{"compound": "BaSrHf2O6", "space_group": "P4/mmm", "method": "GGA-PBEsol", "effective mass of electrons [m_0]": 0.46}
{"compound": "B2 MgAg", "space_group": "Pm-3m", "system": "-1.5% biaxial strain in the (001) plane", "method": "PW91", "DOS within ~0.2 eV of EF [states/eV per atom]": 0.281, "avg. Fermi velocity vF [10⁵ m/s]": 12.63, "elastic strain energy [meV atom⁻¹]": 2.022, "average in-plane stress (σxx + σyy)/2 (tensile > 0) [GPa]": -1.173}
{"compound": "TiPt2NiSi4", "space_group": "Pm, no. 6", "method": "PET-OMat-S (machine-learned potential)", "bulk modulus K [GPa]": 151}
{"compound": "In2GeSiO7", "space_group": "Cm, no. 8", "system": "+3% equibiaxial strain in (001), other strain components zero", "method": "GGA-PBE", "remark": "doubtful", "harmonic mean of the directional hole effective masses [m_0]": 1.576}
{"compound": "SbFeO3", "space_group": "R3m", "system": "+1.5% uniaxial strain along [0001]", "method": "r²SCAN", "cell parameter a [angstrom]": 5.623, "unit-cell edge length c [angstrom]": 7.227, "ρ [g/cm³]": 5.679, "average nearest-neighbor distance [angstrom]": 1.940, "d_min(Fe–first shell) [angstrom]": 1.918, "d_max from Fe to its first coordination shell [angstrom]": 1.918}
{"compound": "InAlNSb", "space_group": "R3m, no. 160", "method": "r²SCAN", "wavenumber of the lowest-lying optical phonon at the Brillouin zone centre (negative if imaginary) [1/cm]": 68.91}
{"compound": "diamond cubic Si", "space_group": "Fd-3m, no. 227", "lab value": "band gap = 1.11 eV (300 K)", "method": "GGA-PBE", "computed Eg [eV]": 0.61}
{"compound": "BaHf3O6", "space_group": "P4/mmm, no. 123", "method": "MACE-MPA-0 (machine-learned potential)", "mean atomic volume [Å³/atom]": 14.3}
{"compound": "TiTaO4", "space_group": "P-4m2, no. 115", "system": "at 4 gigapascals", "method": "RPBE", "DOS within ~0.2 eV of EF [states/eV per atom]": 0.654, "spin polarization near EF [%]": 86.28, "largest atomic spin magnetic moment [Bohr magnetons]": 0.570}
{"compound": "GaTe", "system": "2D sheet, ΔL/L0 = +3% along the in-plane direction orthogonal to a shortest lattice vector, other dimensions clamped", "method": "PBEsol+D3(BJ)", "elastic strain energy [meV atom⁻¹]": 6.300, "uniaxial membrane stress (negative in compression) [N/m]": 1.815}
{"compound": "AuSb4", "space_group": "C2/c, no. 15", "method": "r²SCAN", "E_form [eV per atom]": 0.10}
{"compound": "Ba4InNbO8", "space_group": "C2/m", "system": "+2% biaxial strain in the (100) plane", "method": "r²SCAN", "d_max from In to its first coordination shell [angstrom]": 2.288, "(100) out-of-plane strain [%]": -1.539}
{"compound": "ordered PbS0.25Se0.75", "space_group": "P4/mmm, no. 123", "method": "SevenNet-l3i5 (machine-learned potential)", "E_form [eV per atom]": -0.56}
{"compound": "AlB2-type TiB2", "space_group": "P6/mmm", "system": "-2% biaxial strain in the (11-20) plane", "lab value": "unstrained TiB2 (P6/mmm): volume = 8.59 Å³/atom (diffraction)", "method": "SevenNet-0 (machine-learned potential)", "mean atomic volume [Å³/atom]": 8.4}
{"compound": "BAs", "space_group": "P-6m2", "lab value": "BAs (F-43m): volume = 13.63 Å³/atom (diffraction)", "method": "LDA", "mean atomic volume [Å³/atom]": 17.6}
{"compound": "AlB3N4", "space_group": "P-4m2", "system": "-1.5% biaxial strain in the (110) plane", "method": "PET-OMat-S (machine-learned potential)", "mean atomic volume [Å³/atom]": 6.9}
{"compound": "Mo3Sb7", "space_group": "Im-3m, no. 229", "system": "[111] axis strained uniaxially by +0.5%", "method": "r²SCAN", "DOS within ~0.4 eV of EF [states/eV per atom]": 0.816, "elastic strain energy [meV atom⁻¹]": 0.274, "uniaxial stress (tension positive) [GPa]": 0.847}
{"compound": "NaCuFeF6", "space_group": "P321", "method": "PBE+U", "largest atomic spin magnetic moment [Bohr magnetons]": 4.410}
{"compound": "face-centered cubic Au", "lab value": "C44 = 42 GPa (fcc, 298 K)", "method": "GGA-PBE", "elastic tensor component C44 [GPa]": 28.28}
{"compound": "CaGeCS", "space_group": "Pmm2, no. 25", "method": "GGA-PBEsol", "ρ [g/cm³]": 3.345, "average nearest-neighbor distance [angstrom]": 2.184, "cell parameter a [angstrom]": 3.386, "b [angstrom]": 3.770, "unit-cell edge length c [angstrom]": 6.098, "⟨dNN⟩ (Ca site, 2-fold coordination) [angstrom]": 2.423}
{"compound": "antifluorite Mg2Pb", "lab value": "volume = 26.62 Å³/atom (diffraction)", "method": "PET-OMAD-S (machine-learned potential)", "mean atomic volume [Å³/atom]": 26.5}
{"compound": "HfSiO4", "space_group": "Ima2, no. 46", "lab value": "HfSiO4 (I41/amd): formation enthalpy = -2050 kJ/mol (powder, 298 K, drop solution calorimetry)", "method": "MACE-MPA-0+D3(BJ) (machine-learned potential)", "E_form [eV per atom]": -3.10}
{"compound": "LiBiBr4", "system": "2D sheet, isotropic in-plane strain of +0.5%", "method": "GGA-PBEsol", "harmonic mean of the directional hole effective masses [m_0]": 1.067, "elastic strain energy [meV atom⁻¹]": 0.152, "avg. in-plane σ2D (tension > 0) [N/m]": 0.118}
{"compound": "PdCo3", "space_group": "R-3m, no. 166", "system": "(0001)-plane biaxial strain: -0.75%", "method": "rSCAN", "DOS within ~0.2 eV of EF [states/eV per atom]": 0.913, "avg. Fermi velocity vF [10⁵ m/s]": 3.386, "spin polarization near EF [%]": -69.51, "largest atomic spin magnetic moment [Bohr magnetons]": 1.995}
{"compound": "ordered MoSe1.75Te0.25", "space_group": "Cm, no. 8", "system": "[001] axis strained uniaxially by +2%", "method": "LDA", "computed smallest direct gap [eV]": 1.124}
{"compound": "NaAgClBr", "space_group": "R3m, no. 160", "system": "+1.5% equibiaxial strain in (0001), other strain components zero", "method": "RPBE", "elastic strain energy [meV atom⁻¹]": 1.764, "average in-plane stress (σxx + σyy)/2 (tensile > 0) [GPa]": 0.667}
{"compound": "Mo4SSeTe6", "space_group": "P3m1, no. 156", "system": "(0001)-plane biaxial strain: +0.8%", "method": "LDA", "mean atomic volume [Å³/atom]": 22.4}
{"compound": "Cd2HgS3", "space_group": "I-4m2, no. 119", "system": "(001)-plane biaxial strain: -2%", "method": "r²SCAN", "remark": "without LO-TO splitting", "ω_max(Γ) [1/cm]": 292}
{"compound": "Li3Ag", "space_group": "Fm-3m", "method": "r²SCAN+D4", "DOS within ~0.2 eV of EF [states/eV per atom]": 0.347, "avg. Fermi velocity vF [10⁵ m/s]": 8.116}
{"compound": "Ca2H2ClBr", "space_group": "P4mm", "method": "PBE+D2", "remark": "doubtful: it includes the strain energy of another functional's geometry", "E_form [eV per atom]": -1.58}
{"compound": "Ca4CSeI2", "space_group": "C2/m, no. 12", "method": "revPBE", "harmonic mean of the directional hole effective masses [m_0]": 2.023}
{"compound": "HfGe2SnO8", "space_group": "P-4m2, no. 115", "method": "GGA-PBE", "mean atomic volume [Å³/atom]": 11.0}